Computed values

When ordered Ta0.5Nb0.5C (C2/m, No. 12) is calculated with PBEsol, the V/N is 11.0 Å^3/atom.
When a Zn dopant on an Al site (next to 6 Al and 6 Mg) in Al4Mg3 (C2/m, No. 12) (3.12% Zn) is calculated with LDA (remark: doubtful: the cells may differ in a second way, such as a distortion that only some of them made, so their differences needn't come from the stated change), the length of lattice vector a is 10.31 angstrom, the cell parameter along the b axis is 3.029 angstrom, the lattice constant c is 8.237 angstrom, the avg. dopant–NN distance (12 neighbors) is 2.936 angstrom and the per-atom volume change ΔV/V0 is 1.338 %.
When La2O6ScTi (I4/m, No. 87) is calculated with PBEsol, the calculated electronic band gap is 0.00 eV.
When the (11-20) surface of Ga2Al3P2As3 (R3m) (4.0 Å film) is calculated with PBE, the calculated Eg (direct) is 2.092 eV.
We ran vdW-DF2 on a nanosheet of rhombohedral moly disulfide (1 layer) and found that its cleavage energy Ecl is 0.33 J m⁻².
Experiment gives CoGa3 (P42/mnm) a formation enthalpy of -118 kJ/mol (give or take 0.023, by high-temperature direct synthesis calorimetry). When CoGa3 (P4_2/mnm, No. 136) is calculated with revPBE, the formation energy from the elements is -0.22 eV atom⁻¹.
When AgAuLi7N3 (R3m, No. 160) is calculated with PBE, the incompressibility is 65 GPa.
When an As dopant on a Si site (next to 6 Ni and 4 Si) in ordered NiGe0.25Si0.75 (Pmm2, No. 25) (16.7% As) is calculated with LDA, the DOS near EF (about ±0.4 eV) is 0.378 states/eV per atom.
When an AlAsGa2Sb2(100) slab (I-4m2, No. 119) (5.3 Å film) is calculated with PBE+D3(BJ) (remark: doubtful: it includes the strain energy of another functional's geometry), the surface energy γ is 0.45 J m⁻².
We ran HSE06@PBE on an AlBNP(11-20) slab (P3m1, No. 156) (11.1 Å film) and found that its calculated electronic band gap is 2.32 eV.
When a Cl dopant on a C site in CHf2N2Zr (P3m1, No. 156) (1 in 4) is calculated with PBE, the DOS near EF (about ±0.4 eV) is 0.283 states/eV per atom.
We ran PBE on C substituting for N (next to 4 Ta and 2 W) in TaWN2 (Pmc21) (12.5% C) and found that its length of lattice vector a is 2.880 angstrom, its cell parameter along the b axis is 5.853 angstrom, its lattice constant c is 5.069 angstrom, its avg. dopant–NN distance (6 neighbors) is 2.220 angstrom and its per-atom volume change ΔV/V0 is 0.313 %.